Task: estimate the rVV10 result for Sc substituting for Ta (site 1 of 2) in 4Hc-TaSe2 (P63mc) (1 in 12).
Answer: unit-cell edge length a 3.520 Å, lattice parameter c 25.75 Å, average distance from the dopant site to its 6 nearest neighbors 2.710 Å and relative change in volume per atom 1.112 %

Task: estimate the DFT (r2SCAN) result for the point defect Ge_P in KAg2PSe4 (I-42m, tetragonal) (1-in-4 replacement).
Answer: unit-cell edge length a 7.030 Å, lattice parameter c 8.396 Å, average distance from the dopant site to its 4 nearest neighbors 2.347 Å and relative change in volume per atom -0.539 %

Task: estimate the DFT (PBEsol) result for the point defect Bi_Sb in Mn2AsSb (P-6m2, hexagonal) (11.1% Bi doping).
Answer: unit-cell edge length a 3.736 Å, lattice parameter c 5.610 Å, average distance from the dopant site to its 6 nearest neighbors 2.721 Å and relative change in volume per atom 0.823 %

Task: estimate the DFT (PBEsol) result for the magnesium gold bismuth telluride MgAuBiTe3 (P21/m, monoclinic).
Answer: unit-cell edge length a 8.502 Å, lattice parameter b 4.392 Å, lattice parameter c 9.369 Å, volumetric mass density 7.823 g/cm^3, mean nearest-neighbor separation 2.852 Å and ∠(a, c) of the conventional cell 99.43 degrees

Q: What does DFT (r2SCAN) give for the point defect Cd_Ga in SrPtGa intermetallic (P63/mmc, hexagonal) (1-in-8 replacement)?
A: The unit-cell edge length a is 4.378 Å, the lattice parameter c is 8.775 Å, the average distance from the dopant site to its 3 nearest neighbors is 2.697 Å and the relative change in volume per atom is 0.516 %.

Q: What does DFT (r2SCAN) give for In3Ga5P8 (Amm2)?
A: The unit-cell edge length a is 3.965 Å, the lattice parameter b is 15.87 Å and the lattice parameter c is 11.29 Å.

Task: estimate the DFT (r2SCAN) result for the thallium manganese vanadium chloride TlMnVCl6 (P312, trigonal) (remark: doubtful: the run may have ended in a false, metastable or unconverged electronic or spin state).
Answer: unit-cell edge length a 6.393 Å and lattice parameter c 7.043 Å

Task: estimate the DFT (PBEsol) result for SnGe5SeTe5 (P1).
Answer: unit-cell edge length a 4.172 Å, lattice parameter b 7.231 Å and lattice parameter c 11.32 Å

Measurements on ZnTe (F-43m) find a = 6.102 Å (zincblende).
Task: estimate the DFT (r2SCAN) result for zinc telluride (ZnTe).
Answer: unit-cell edge length a 6.114 Å

Q: What does hybrid DFT (HSE06) give for Al2PSb (Cm)?
A: The unit-cell edge length a is 13.63 Å, the lattice parameter b is 4.111 Å, the lattice parameter c is 11.62 Å and the ∠(a, c) of the conventional cell is 115.2 degrees.

Task: estimate the DFT (r2SCAN) result for the indium gallium aluminum antimonide In2Ga3AlSb6 (P-4m2, tetragonal).
Answer: unit-cell edge length a 4.440 Å and lattice parameter c 18.87 Å

Task: estimate the rVV10 result for Cl substituting for S in Sb2SSeI2 (Pm) (1 in 4).
Answer: unit-cell edge length a 5.988 Å, lattice parameter b 4.210 Å, lattice parameter c 8.054 Å, average distance from the dopant site to its 3 nearest neighbors 2.919 Å and relative change in volume per atom -0.901 %

Task: estimate the DFT (r2SCAN) result for the point defect Li_Au in Ni2AuSn4 intermetallic (R-3m, rhombohedral) (1-in-4 replacement).
Answer: unit-cell edge length a 4.226 Å, lattice parameter c 26.68 Å, average distance from the dopant site to its 8 nearest neighbors 2.813 Å and relative change in volume per atom -0.201 %

Task: estimate the DFT (r2SCAN) result for the point defect Hf_Ti in TiWAl6 intermetallic (C2/m, monoclinic) (1-in-6 replacement).
Answer: unit-cell edge length a 9.228 Å, lattice parameter b 3.791 Å, lattice parameter c 7.634 Å, average distance from the dopant site to its 12 nearest neighbors 2.815 Å and relative change in volume per atom 0.755 %

Task: estimate the DFT (r2SCAN) result for the point defect Pt_Pd (4-fold site) in yttrium palladium rhodium germanide Y2Pd3RhGe4 (C222, orthorhombic) (1-in-9 replacement).
Answer: unit-cell edge length a 5.778 Å, lattice parameter b 5.778 Å, lattice parameter c 10.79 Å, average distance from the dopant site to its 4 nearest neighbors 2.498 Å and relative change in volume per atom -0.009 %

Q: What does DFT (PBEsol) give for Cr substituting for Fe (site 2 of 2) in MnFe6Ge (P-6m2) (1 in 18) (remark: doubtful)?
A: The unit-cell edge length a is 4.985 Å, the lattice parameter c is 4.011 Å, the average distance from the dopant site to its 12 nearest neighbors is 2.483 Å and the relative change in volume per atom is 0.924 %.

Task: estimate the DFT (r2SCAN) result for Ge4Si11C (Cm).
Answer: unit-cell edge length a 16.52 Å, lattice parameter b 3.792 Å and lattice parameter c 12.59 Å

In the lab, Ca2FeOsO6 (P21/c) shows a = 5.393, b = 5.508 Å (on the paper's own axes).
Task: estimate the DFT (r2SCAN) result for double perovskite Ca2FeOsO6 (P21/c).
Answer: unit-cell edge length a 5.391 Å, lattice parameter b 5.531 Å and lattice parameter c 9.382 Å

Q: What does DFT (r2SCAN) give for Sr3Mg2 intermetallic (P4/mbm, tetragonal)?
A: The unit-cell edge length a is 9.334 Å and the lattice parameter c is 4.900 Å.

Q: What does hybrid DFT (HSE06) give for Cd substituting for Sn in La2Sn2O7 (Fd-3m) (1 in 8)?
A: The unit-cell edge length a is 10.73 Å, the average distance from the dopant site to its 6 nearest neighbors is 2.187 Å and the relative change in volume per atom is 0.799 %.

Task: estimate the DFT (r2SCAN) result for the point defect Si_C (site 2 of 2) in Sc8C4N (R-3m, rhombohedral) (6.25% Si doping).
Answer: unit-cell edge length a 6.681 Å, lattice parameter c 16.21 Å, average distance from the dopant site to its 6 nearest neighbors 2.528 Å and relative change in volume per atom 1.648 %

Q: What does DFT (PBEsol) give for the point defect In_Ga in Fe4GaAl5 intermetallic (P4/mmm, tetragonal) (1-in-4 replacement)?
A: The unit-cell edge length a is 2.877 Å, the lattice parameter c is 15.28 Å, the average distance from the dopant site to its 14 nearest neighbors is 2.986 Å and the relative change in volume per atom is 3.271 %.

Q: What does DFT (r2SCAN) give for the point defect Zr_Ca in Ca2Zn3InGa4 intermetallic (C222, orthorhombic) (1-in-6 replacement)?
A: The unit-cell edge length a is 5.874 Å, the lattice parameter b is 5.871 Å, the lattice parameter c is 11.19 Å, the average distance from the dopant site to its 16 nearest neighbors is 3.299 Å and the relative change in volume per atom is -2.442 %.

Q: What does DFT (r2SCAN) give for the point defect Ag_Pd (5-fold site) in lanthanum palladium indium silicide La2Pd3InSi4 (P-4m2, tetragonal) (1-in-12 replacement)?
A: The unit-cell edge length a is 4.299 Å, the lattice parameter c is 10.44 Å, the average distance from the dopant site to its 5 nearest neighbors is 2.554 Å and the relative change in volume per atom is 0.668 %.

Q: What does DFT (r2SCAN) give for Sn2Si3C4Ge (Imm2)?
A: The unit-cell edge length a is 3.237 Å, the lattice parameter b is 3.439 Å, the lattice parameter c is 25.55 Å, the volumetric mass density is 5.165 g/cm^3, the mean nearest-neighbor separation is 2.005 Å and the minimum nearest-neighbour distance is 1.903 Å.

Task: estimate the DFT (r2SCAN) result for Sn4GeTe5 (I4).
Answer: unit-cell edge length a 9.956 Å and lattice parameter c 6.412 Å

Task: estimate the DFT (r2SCAN) result for SrGaP2O8 (C2/m, monoclinic).
Answer: unit-cell edge length a 7.980 Å, lattice parameter b 5.173 Å, lattice parameter c 7.374 Å, volumetric mass density 3.794 g/cm^3, mean nearest-neighbor separation 1.649 Å and average bond length from Ga to its 6 closest atoms 1.956 Å

Q: What does DFT (r2SCAN) give for V substituting for Ni in L10 NiFe (P4/mmm) (25% V) (remark: doubtful)?
A: The unit-cell edge length a is 2.546 Å, the lattice parameter c is 3.551 Å, the average distance from the dopant site to its 12 nearest neighbors is 2.534 Å and the relative change in volume per atom is 3.145 %.

Task: estimate the hybrid DFT (HSE06) result for ZnGeO3 (Pnma).
Answer: unit-cell edge length a 5.071 Å, lattice parameter b 7.306 Å and lattice parameter c 4.990 Å

Measurements on RhBr3 (C2/m) find a = 6.27, b = 10.85, c = 6.35 Å (cell quoted from ICSD 28245, on the paper's own axes) and a density of 5.56 g/cm³ (monoclinic).
Task: estimate the HSE06+D3 result for rhodium bromide (RhBr3) (C2/m, monoclinic).
Answer: unit-cell edge length a 6.303 Å, lattice parameter b 10.93 Å, lattice parameter c 6.521 Å, volumetric mass density 5.313 g/cm^3, mean nearest-neighbor separation 2.473 Å and ∠(a, c) of the conventional cell 107.5 degrees

Q: What does DFT (r2SCAN) give for WPd12In3 intermetallic (P4/mmm, tetragonal)?
A: The unit-cell edge length a is 3.957 Å and the lattice parameter c is 16.04 Å.

Experiment gives TlPO3 (P21/c) a = 6.328 Å (powder X-ray diffraction, on the paper's own axes).
Task: estimate the hybrid DFT (HSE06) result for TlPO3 (P21/c).
Answer: unit-cell edge length a 6.486 Å, lattice parameter b 4.335 Å and lattice parameter c 13.39 Å